Simulation summary

Task: estimate the MACE-MPA-0 (machine-learned potential) result for the V-Ru-Ga compound VRuGa (No. 107) (remark: without LO-TO splitting).
Answer: maximum zone-center phonon frequency (no LO-TO splitting) 239 cm^-1

Q: What does PET-OMAD-S (machine-learned potential) give for zirconium tantalum silicide (ZrTaSi) (No. 69)?
A: The elastic-constant Debye temperature T<sub>D</sub> is 393.1 K.

When unstrained NbN (P63/mmc) is measured, the volume is 10.55 Å³/atom (diffraction).
Q: What does r2SCAN give for δ′-NbN (uniaxially strained by -1.6% along [0001])?
A: The volume is 10.6 Å³ per atom.

Q: What does HSE06 give for barium strontium magnesium oxide (BaSr<sub>2</sub>MgO) (No. 123) (remark: doubtful: the cell and its end members may not have kept one structure)?
A: The mixing enthalpy with respect to Pm-3m Ba<sub>3</sub>MgO and Pm-3m Sr<sub>3</sub>MgO is -1.358 meV per atom.

Q: What does HSE06 give for the Cr-Ir compound CrIr<sub>3</sub> (No. 221) (biaxially strained by +1.5% in the (110) plane) (remark: doubtful)?
A: The mean density of states in a window of roughly ±0.2 eV centred on E<sub>F</sub> is 0.512 states/eV per atom, the spin polarisation near the Fermi level is 39.27 % and the maximum spin magnetic moment on a single atom is 2.969 Bohr magnetons.

Task: estimate the PBEsol+DMFT result for Sc<sub>2</sub>FeCuCo<sub>4</sub>C<sub>2</sub> (No. 139) (8 GPa).
Answer: largest local d moment surviving at long times in the paramagnet 0.363 Bohr magnetons, largest instantaneous d-electron local moment 1.749 Bohr magnetons and mass enhancement factor 1.407

Task: estimate the GW (G₀W₀@HSE06) result for tetragonal PbTiO3 (P4mm) (+1% biaxial strain in the (110) plane).
Answer: theoretical bandgap energy 3.87 eV

Task: estimate the PBEsol result for niobium molybdenum carbide (NbMo<sub>2</sub>C<sub>2</sub>) (No. 166).
Answer: formation energy per atom -0.33 eV/atom

Task: estimate the PET-OMat-S (machine-learned potential) result for titanium tantalum indium carbide (TiTaInC) (No. 186) (remark: without LO-TO splitting).
Answer: maximum zone-center phonon frequency (no LO-TO splitting) 655 cm^-1

Task: estimate the r2SCAN result for BeCd<sub>3</sub>S<sub>2</sub>Te<sub>2</sub> (No. 8).
Answer: lowest optical-branch frequency at the BZ center (negative for an imaginary mode) -105.4 cm^-1

As measured, unstrained LaGe5 (Immm) has a band gap of 0 eV (a metal, no gap).
Q: What does HSE06 give for lanthanum germanide (LaGe<sub>5</sub>) (No. 71) (biaxially strained by +2.25% in the (100) plane)?
A: The theoretical bandgap energy is 0.00 eV.

Task: estimate the HSE06 result for magnesium lanthanum titanium oxide (MgLa<sub>2</sub>TiO<sub>6</sub>) (No. 12) (uniaxially strained by +1.2% along [001]).
Answer: theoretical direct gap E<sub>g</sub>,dir 4.950 eV

When Ta2O5 (Pmmm) is measured, the volume is 12.73 Å³/atom (diffraction).
Q: What does CHGNet 0.3.0 (machine-learned potential) give for tantalum oxide (Ta<sub>2</sub>O<sub>5</sub>) (No. 65)?
A: The volume is 14.1 Å³ per atom.

Task: estimate the r2SCAN+rVV10 result for the Nb-Cr-Mo compound NbCrMo (No. 74).
Answer: mean density of states in a window of roughly ±0.4 eV centred on E<sub>F</sub> 1.044 states/eV per atom and mixing enthalpy with respect to Fd-3m NbCr<sub>2</sub> and Fd-3m NbMo<sub>2</sub> 29.36 meV per atom

Task: estimate the HSE06 result for the Rh-Co-Ni compound Rh<sub>2</sub>Co<sub>3</sub>Ni (No. 12) (under uniaxial strain of +2% in the [001] direction, other dimensions fixed).
Answer: theoretical bandgap energy 0.00 eV

Task: estimate the PBEsol result for hexagonal YLuAl6 (P-6m2).
Answer: ρ(300 K) 18.6 uOhm cm

Q: What does PBEsol give for lutetium hafnium nitride (LuHfN) (No. 187)?
A: The elastic modulus C<sub>33</sub> is 240.1 GPa, the elastic modulus C<sub>44</sub> is 56.79 GPa, the Hill-averaged Poisson ratio is 0.236, the v<sub>L</sub> (polycrystal) is 4.394 km/s, the speed of sound (shear waves, polycrystal) is 2.583 km/s and the elastic-constant Debye temperature T<sub>D</sub> is 336.8 K.

Q: What does r2SCAN give for potassium sodium zinc oxide (KNaZn<sub>3</sub>O<sub>4</sub>) (No. 8)?
A: The static dielectric constant ε<sub>0</sub> is 9.7.

Q: What does SOGGA11 give for CaMo2O4 (I41/amd)?
A: The net spin moment is 0.00 Bohr magnetons per atom.

Task: estimate the LDA result for Ti2MoAu (Fm-3m).
Answer: theoretical bandgap energy 0.00 eV

Q: What does PBEsol give for SrGeF6 (R-3) (remark: without LO-TO splitting)?
A: The maximum zone-center phonon frequency (no LO-TO splitting) is 619 cm^-1.

Q: What does r2SCAN give for Ba3Sc2O7 (I4/mmm)?
A: The mean density of states in a window of roughly ±0.4 eV centred on E<sub>F</sub> is 0.949 states/eV per atom.

Task: estimate the PBEsol result for yttrium niobium selenide (YNbSe<sub>4</sub>) (No. 15) (+2% equibiaxial strain in (010), other strain components zero).
Answer: lowest optical-branch frequency at the BZ center (negative for an imaginary mode) 45.80 cm^-1

Q: What does rVV10 give for Mo<sub>5</sub>S<sub>2</sub>Se<sub>6</sub>Te<sub>2</sub> (No. 156) (remark: without LO-TO splitting)?
A: The maximum zone-center phonon frequency (no LO-TO splitting) is 355 cm^-1.